According to HSE, AlAu2InZn in No. 156 has a lowest zone-centre optic mode frequency (negative when imaginary) of 41.81 cm⁻¹.
According to HSE, tetragonal silver indium sulfide (sheared by +3% between the [100] and [001] axes) has a calculated lowest direct bandgap of 1.513 eV, a total energy per atom referenced to zero strain of 1.707 meV/atom and a σ_shear of 0.732 GPa. In experiments on unstrained AgInS2 (chalcopyrite, I-42d), the band gap is 1.9 eV.
At the GGA-PBEsol level, CrNY2 in No. 166 (remark: without LO-TO splitting) shows an ω_max(Γ) of 370 cm⁻¹.
At the LDA level, Ti4C in Pm-3m shows an electronic density of states near the Fermi level (within about 0.4 eV) of 1.422 states/eV per atom.
At the r²SCAN level, AgGaO2 in I-42d (+2.4% uniaxial strain along [110], other dimensions held) shows a total energy per atom referenced to zero strain of 3.989 meV/atom and a longitudinal stress in uniaxial tension (+) or compression (−) of 3.807 GPa.
At the GGA-PBEsol level, ordered Mg0.5Cd0.5Pb2SSe2 in No. 8 (remark: doubtful) shows an ε(0) of 52.9.
At the GGA-PBEsol level, Br2Cl4Rb2Zr in No. 139 shows an ε(0) of 10.6.
At the GGA-PBEsol level, AgAl3Ge2La3 in No. 189 shows a bulk modulus B0 of 75 GPa.
According to r²SCAN, ordered Ba0.5Ca0.5CuAg in No. 164 has a formation enthalpy of -0.14 eV per atom.
At the r²SCAN level, BaLaCuO4 in I4mm (+1% biaxial strain in the (001) plane) shows a lowest zone-centre optic mode frequency (negative when imaginary) of 94.54 cm⁻¹.
At the GGA-PBEsol level, AuCu2SbSe4 in No. 121 shows a ΘD (elastic) of 186.9 K.
According to PET-OMat-S (machine-learned potential), MnNi in No. 59 has a highest zone-center phonon frequency of the computed cell of 295.7 cm⁻¹.
According to HSE, CuS2Y in No. 8 has a cell volume per atom of 20.6 Å³ per atom. As measured, CuS2Y (Pnma) has a volume of 21.06 Å³/atom (diffraction).
According to r2SCAN+D3(BJ)-ATM, rhombohedral lanthanum aluminate in No. 167 has a lowest zone-centre optic mode frequency (negative when imaginary) of 31.56 cm⁻¹, a one-third of the trace of the high-frequency dielectric tensor of 4.402, a static refractive index n(0) averaged over directions of 2.098 and a signed birefringence (nε − nω) of -0.011. In experiments on it, the electronic permittivity is 4.51 (perovskite, single crystal, FTIR reflectivity with factorized TO-LO fit) and the refractive index is 2 (single crystal, at 611 nm).
According to LDA, CuGaMgSr in No. 160 has an electronic density of states near the Fermi level (within about 0.2 eV) of 0.611 states/eV per atom.
At the rev-vdW-DF2 level, ordered Al0.2Sc0.4In0.4N in No. 44 shows a calculated bandgap of 1.49 eV.